With r2SCAN, we obtain for BaSc2OF6 (P4/mbm) an average volume per atom of 14.3 Å^3/atom.
Calculations on monoclinic TaCaBO5 (C2/c, No. 15) with r2SCAN yield a magnetic moment per atom of 0.00 μB/atom.
Calculations on orthorhombic LiO3 (Imm2, No. 44) (compare: mixture) with LDA yield a volume in the local-density approximation of 8.64 Å^3/atom, a LDA formation energy of -0.937 eV per atom and a largest atomic magnetic moment in the local density approximation of 0.09 Bohr magnetons. Measurements on LiO3 (Imm2) find a volume of 9.78 Å³/atom (diffraction).
With r2SCAN, we obtain for orthorhombic NaHSe (Ama2, No. 40) a formation enthalpy of -0.70 eV per atom. When NaHSe (phase not stated) is measured, the formation enthalpy is -27.8 kcal/mol (298 K).
With r²SCAN+U, we obtain for monoclinic Cr2OCl2 (C2/m, No. 12) a largest atomic magnetic moment of 3.02 Bohr magnetons, a magnetization of 0.00 T and an energy gain of the FM state over the most stable alternative spin configuration of -160 meV per magnetic atom.
Calculations on tetragonal Re2SrO8 (I4/m, No. 87) with optB86b-vdW yield a magnetic moment per atom of 0.00 μB/atom.
With r2SCAN, we obtain for YPO4 (P6422) a formation enthalpy of -3.25 eV per atom.
Calculations on tetragonal MnLaAsSe (P4/nmm, No. 129) with r2SCAN yield an average volume per atom of 27.8 Å^3/atom.
With r²SCAN+U, we obtain for tetragonal MnCs2BrCl4 (P4/mmm, No. 123) a largest atomic magnetic moment of 3.76 Bohr magnetons, a magnetization of 0.00 T and an energy gain of the FM state over the most stable alternative spin configuration of -54 meV per magnetic atom.
With optB86b-vdW, we obtain for orthorhombic Bi3PbBa2Sb2 (Cmmm, No. 65) a formation enthalpy of -0.52 eV per atom.
With r2SCAN, we obtain for orthorhombic Pt2RhSrSi2 (Cmmm, No. 65) an average volume per atom of 17.1 Å^3/atom.
With r2SCAN, we obtain for hexagonal YLa2Cl9 (P6_3, No. 173) an average volume per atom of 31.3 Å^3/atom.
With r²SCAN+rVV10, we obtain for triclinic Pb9C36ClF17 (P1, No. 1) a formation enthalpy of -1.07 eV per atom.
Calculations on Na2CoO2 (Pnma) with r2SCAN yield a crystal density of 3.34 g/cm³ and a cohesive energy (E_coh) of 3.85 eV per atom.
With r2SCAN, we obtain for tetragonal InNaS2 (I-42d, No. 122) a magnetic moment per atom of 0.00 μB/atom.
With HSE06, we obtain for monoclinic HfK2I6 (C2/m, No. 12) a computed direct gap E_g^dir of 3.13 eV.
Calculations on huntite-type ErFe3B4O12 (R32, No. 155) with PBE yield an average volume per atom of 10.2 Å^3/atom. When it is measured, the volume is 10.03 Å³/atom (296 K, diffraction).
Calculations on orthorhombic CrAgOF2 (Pmma, No. 51) with PBE yield a formation enthalpy of -1.63 eV per atom.
Calculations on tetragonal AuBiBr6 (P4_2/m, No. 84) with r²SCAN+rVV10 yield a crystal density of 5.95 g/cm³, an energy relative to the most stable decomposition products of 61 meV per atom and a cohesive energy (E_coh) of 2.35 eV per atom.
With r2SCAN, we obtain for triclinic TlOs2O8P (P1, No. 1) an average volume per atom of 13.6 Å^3/atom.
With r2SCAN, we obtain for tetragonal Ir2USi2 (I4/mmm, No. 139) a magnetic moment per atom of 0.00 μB/atom.
Calculations on monoclinic CoLa3Sb4Te2 (P2_1/m, No. 11) with r2SCAN (remark: the magnetic order is undecided) yield a largest atomic magnetic moment of 1.32 Bohr magnetons, a magnetization of 0.05 T, a magnitude of the spin polarisation of the Fermi-level density of states of 16 % and an energy gain of the FM state over the most stable alternative spin configuration of 0.0 meV per magnetic atom.
With r²SCAN+rVV10, we obtain for triclinic Al4Tl2Te9 (P-1, No. 2) a magnetic moment per atom of 0.00 μB/atom.
Calculations on monoclinic ScYLa2O6 (P2_1/c, No. 14) with PBE yield a formation enthalpy of -3.48 eV per atom.